Fe₃Ni₃Si₂ (No. 47), (100) plane strained biaxially by -1% | DFT (PBE) | mean atomic volume: 11.1 Å³ per atom
CuScZr₂ (No. 25), external pressure of 6 GPa | vdW-DF-C09 | mean atomic volume: 18.1 Å³ per atom
NaZnCO₃F (No. 187), external pressure of 4 GPa | DFT (PBE) | mean atomic volume: 11.2 Å³ per atom
RuFe (No. 8), (001) plane strained biaxially by +0.5% | DFT (PBEsol) (remark: doubtful) | mean atomic volume: 11.8 Å³ per atom
Cs2AgBiBr6 (Fm-3m) | MACE-MPA-0 (machine-learned potential) | mean atomic volume: 38.3 Å³ per atom
GeSi₂O₆ (No. 21), [010] axis strained uniaxially by +3% | DFT (PBEsol) | mean atomic volume: 14.8 Å³ per atom
MoSiC₂ (No. 156), ordering with P3m1 symmetry, 12% of pairs unlike | PET-MAD-S 1.6 (machine-learned potential) | mean atomic volume: 11.5 Å³ per atom
ordered Ta₀.₂₅Nb₀.₇₅P (No. 5), [100] axis strained uniaxially by -1.5% | rev-vdW-DF2 | mean atomic volume: 15.8 Å³ per atom
TaVB₂ (No. 166) | DFT (PBE) | mean atomic volume: 11.0 Å³ per atom
Tl₃AsSe₃ (No. 160), external pressure of 1 GPa | DFT (PBE) | mean atomic volume: 29.7 Å³ per atom [observed: Tl3AsSe3 (R3m) at ambient pressure: volume = 28.50 Å³/atom (diffraction)]
ordered Mg₀.₅Zn₀.₅O (No. 8), external pressure of 4 GPa | r2SCAN meta-GGA | mean atomic volume: 11.5 Å³ per atom
Pb₂SnNb₃O₉ (No. 123) | MACE-MPA-0 (machine-learned potential) | mean atomic volume: 13.9 Å³ per atom